First-principles data

Formula & Space group & System & Theory & Remark & Result & experimental value \\
\hline
CsV$_2$S$_2$O & P4/mmm, tetragonal & - & DFT (r2SCAN) & - & transverse elastic wave velocity in the polycrystal 3.091 km s⁻¹; Debye temperature Θ$_D$ from the average sound velocity 375.6 K & - \\
Zn$_8$Si & I4/mmm, tetragonal & keeping the Cu$_8$Si lattice & vdW-DF & - & theoretical bandgap energy 0.0 eV & - \\
Cs$_2$FeBrF$_6$ & I4/mmm, tetragonal & ferromagnetic (110) planes stacked antiferromagnetically & mTASK & - & largest single-site spin moment (m$_{max}$) 4.382 μB & - \\
KIrSe$_2$ & R$\bar{3}$m, rhombohedral & keeping the KIrS$_2$ lattice & DFT (r2SCAN) & - & electron effective mass m* 0.33 m_e & - \\
ZnHfO3 & R-3 & - & DFT (PBEsol) & - & lowest zone-centre optic mode frequency (negative when imaginary) 108.3 cm-1; average high-frequency dielectric constant 4.694; directionally averaged long-wavelength refractive index 2.167; extraordinary minus ordinary refractive index -0.125 & - \\
ZrNbF$_6$ & Fm$\bar{3}$m, cubic & keeping the TiNbF$_6$ lattice & SCAN & doubtful: a missing or small moment may come from starting with too little spin, or none & density of states within about 0.2 eV of the Fermi energy 0.950 states/eV per atom & - \\
MnFeCoNi & Pmmm, orthorhombic & - & DFT (PBEsol) & - & net magnetic moment μ 0.0 μB/atom & MnFeCoNi (fcc, Fm-3m): saturation moment per atom 0.19 μB (as-cast, not at 0 K) \\
AgCu2Bi4 & R-3m & - & DFT (PBEsol) & - & bulk modulus B$_0$ 73 GPa & - \\
Co$_3$Ru$_4$Cu$_5$ & P3m1, trigonal & - & DFT (r2SCAN) & - & density of states within about 0.4 eV of the Fermi energy 0.720 states/eV per atom; spin polarisation of the electronic states near the Fermi level -21.25 %; arithmetic mean of the Voigt and Reuss shear moduli 96.56 GPa; Young's modulus (Voigt–Reuss–Hill average) 250.8 GPa; stiffness matrix element C11 385.4 GPa; stiffness matrix element C12 156.0 GPa & - \\
NOCl & Pnma & at 3 GPa & HSE06+D3 & - & theoretical bandgap energy 2.7 eV & - \\
Cd$_3$Hg$_2$Se$_4$Te & Imm2, orthorhombic & - & hybrid DFT (HSE06) & - & electron effective mass m* 0.06 m_e & - \\
MnCo7 & Fm-3m & - & DFT (PBEsol) & - & density of states within about 0.2 eV of the Fermi energy 1.386 states/eV per atom; spin polarisation of the electronic states near the Fermi level -28.16 %; largest single-site spin moment (m$_{max}$) 2.120 μB & - \\
CsTcF$_6$ & R$\bar{3}$m, rhombohedral & - & DFT (r2SCAN) & - & density of states within about 0.2 eV of the Fermi energy 1.936 states/eV per atom & - \\
nickel orthosilicate spinel & - & at 10 GPa & DFT (r2SCAN) & - & electron effective mass m* 1.31 m_e & - \\
In2GaSbN4 & Amm2 & - & PET-OMat-S (machine-learned potential) & - & ΔH$_f$ 0.2 eV atom⁻¹ & - \\
La$_3$Au$_2$Si$_4$ & C2/m, monoclinic & - & HSEsol & - & theoretical bandgap energy 0.0 eV & - \\
Tl$_4$HClBr$_2$ & P2/m, monoclinic & - & PET-OMAD-S (machine-learned potential) & - & bulk modulus B$_0$ 19 GPa & - \\
LuNi$_7$O$_{12}$ & Im$\bar{3}$, cubic & - & DFT (PBEsol) & - & net magnetic moment μ 0.1 μB/atom & - \\
CoPtAs & F$\bar{4}$3m, cubic & keeping the CoNiAs lattice & DFT (r2SCAN) & - & Debye temperature Θ$_D$ from the average sound velocity 243.7 K & - \\
lutetium & P6$_3$/mmc, hexagonal & [11$\bar{2}$0] axis strained uniaxially by -1.5% & DFT (r2SCAN) & - & volume per atom 29 A^3/atom & unstrained Lu (P63/mmc): volume 29.50 Å³/atom (diffraction) \\
Y$_2$AlCo$_3$ & R$\bar{3}$m, rhombohedral & - & MS2 & - & density of states within about 0.2 eV of the Fermi energy 0.682 states/eV per atom & - \\
CuNi$_7$Sn$_8$ & P$\bar{3}$m1, trigonal & - & DFT (r2SCAN) & - & density of states within about 0.4 eV of the Fermi energy 0.452 states/eV per atom; arithmetic mean of the Voigt and Reuss shear moduli 55.30 GPa; Young's modulus (Voigt–Reuss–Hill average) 144.0 GPa; stiffness matrix element C11 173.8 GPa; stiffness matrix element C12 102.0 GPa; stiffness matrix element C13 84.00 GPa & - \\
CdSc$_2$SnO$_6$ & R3, rhombohedral & [0001] axis strained uniaxially by +0.5% & DFT (r2SCAN) & - & photon energy at which the absorption coefficient reaches 10 μm⁻¹ 4.481 eV; optical reflectivity at a wavelength of 589 nm 12.79 %; refractive index at a wavelength of 589 nm 2.114; extinction coefficient at 589 nm 0.000; refractive index at a wavelength of 193 nm 2.495; extinction coefficient at 193 nm 1.317 & - \\
hcp copper & - & - & HSE03 & - & density of states within about 0.2 eV of the Fermi energy 0.260 states/eV per atom; average electron speed at the Fermi level 12.66 10⁵ m/s; energy relative to the face-centred cubic (fcc) structure 10.40 meV/atom & - \\
fluorite-type AuIn$_2$ & - & [001]–[110] shear strain: +5.4% & OFR2 & - & σ$_{shear}$ 1.469 GPa & - \\
Rb$_2$MgMnF$_6$ & Fm$\bar{3}$m, cubic & ferromagnetic (001) planes stacked antiferromagnetically & r²SCAN-L & doubtful: it includes the strain energy of another functional's geometry & energy difference ΔE with respect to the ferromagnetically initialised state -2.34 meV per Mn atom & - \\
MnSbS$_2$Br & C2/m, monoclinic & -2% equibiaxial strain in (001) & DFT-LDA & - & volume per atom 21 A^3/atom & unstrained MnSbS2Br (C2/m): volume 23.38 Å³/atom (diffraction) \\
Gd$_4$GeAsSe$_2$ & P2/m, monoclinic & - & DFT (PBEsol) & - & volume per atom 24 A^3/atom & - \\
La2Zn3Cd5 & C2 & - & DFT (PBEsol) & - & volume per atom 23 A^3/atom & - \\
NbCu3 & Fm-3m & - & DFT (PBEsol) & - & ΔH$_f$ 0.1 eV atom⁻¹ & - \\
silver dicyanamide & Pnma, orthorhombic & at 4 GPa & DFT (r2SCAN) & - & volume per atom 12 A^3/atom & AgC2N3 (Pnma) at ambient pressure: volume 14.53 Å³/atom (diffraction) \\
Mn$_3$Ir & I4/mmm, tetragonal & -1.2% equibiaxial strain in (001) & PBEsol+DMFT & - & theoretical bandgap energy 0.0 eV & unstrained Mn3Ir (L12 (AuCu3 type), Pm-3m): band gap 0 eV (metallic, no gap) \\